Computed values

rhombohedral In3AlSb4 in #160 by DFT-PBEsol (remark: without LO-TO splitting) => highest-frequency Γ mode without LO–TO splitting 305 cm^-1
tetragonal Ag2CdSiSe4 in #121, -1% strain applied along the [001] axis by B3LYP+SOC (remark: without LO-TO splitting) => highest-frequency Γ mode without LO–TO splitting 391 cm^-1
hexagonal BaMgOPo in #186 by DFT (r2SCAN) (remark: without LO-TO splitting) => highest-frequency Γ mode without LO–TO splitting 632 cm^-1
tetragonal TiCu4Al3 in #139 by hybrid DFT (HSE06) (remark: doubtful: it relaxed to a cell whose proportions differ from the given one's by over 8%; without LO-TO splitting) => highest-frequency Γ mode without LO–TO splitting 306 cm^-1
monoclinic InGa3AlAs2Sb3 in #8, external pressure of 1.5 GPa by hybrid DFT (HSE06) (remark: without LO-TO splitting) => highest-frequency Γ mode without LO–TO splitting 340 cm^-1
Sc3As2S in Immm by DFT (r2SCAN) (remark: without LO-TO splitting) => highest-frequency Γ mode without LO–TO splitting 277 cm^-1
tetragonal AuInAg2 in #123 by N12 (remark: without LO-TO splitting) => highest-frequency Γ mode without LO–TO splitting 149 cm^-1
trigonal W2STe3 in #164 by rVV10 (remark: without LO-TO splitting) => highest-frequency Γ mode without LO–TO splitting 360 cm^-1
chalcopyrite zinc germanium diphosphide in #122, +1% biaxial strain parallel to (110) by hybrid DFT (HSE06) (remark: without LO-TO splitting) => highest-frequency Γ mode without LO–TO splitting 394 cm^-1 [lab value: unstrained ZnGeP2 (I-42d): highest zone-centre phonon = 399 cm⁻¹ (optical phonon spectroscopy)]
trigonal RbLiZnF6 in #149, +1.5% strain applied along the [0001] axis by hybrid DFT (HSE06) (remark: without LO-TO splitting) => highest-frequency Γ mode without LO–TO splitting 472 cm^-1
HfNbSi2As2 in P4mm by hybrid DFT (HSE06) (remark: without LO-TO splitting) => highest-frequency Γ mode without LO–TO splitting 387 cm^-1
rhombohedral Ga5N2PAs2 in #160 by DFT-PBEsol (remark: without LO-TO splitting) => highest-frequency Γ mode without LO–TO splitting 600 cm^-1
orthorhombic BaCaSnO4 in #63 by SevenNet-0 (machine-learned potential) (remark: without LO-TO splitting) => highest-frequency Γ mode without LO–TO splitting 728 cm^-1
ZnCdSn2P2As2 in C2, +3% uniaxial strain along [001] by PET-MAD-S 1.6 (machine-learned potential) (remark: without LO-TO splitting) => highest-frequency Γ mode without LO–TO splitting 320 cm^-1
orthorhombic HfIr in #51 by PET-OMAD-S (machine-learned potential) (remark: without LO-TO splitting) => highest-frequency Γ mode without LO–TO splitting 159 cm^-1
tetragonal Zr2GaBi3 in #115 by DFT (r2SCAN) (remark: without LO-TO splitting) => highest-frequency Γ mode without LO–TO splitting 172 cm^-1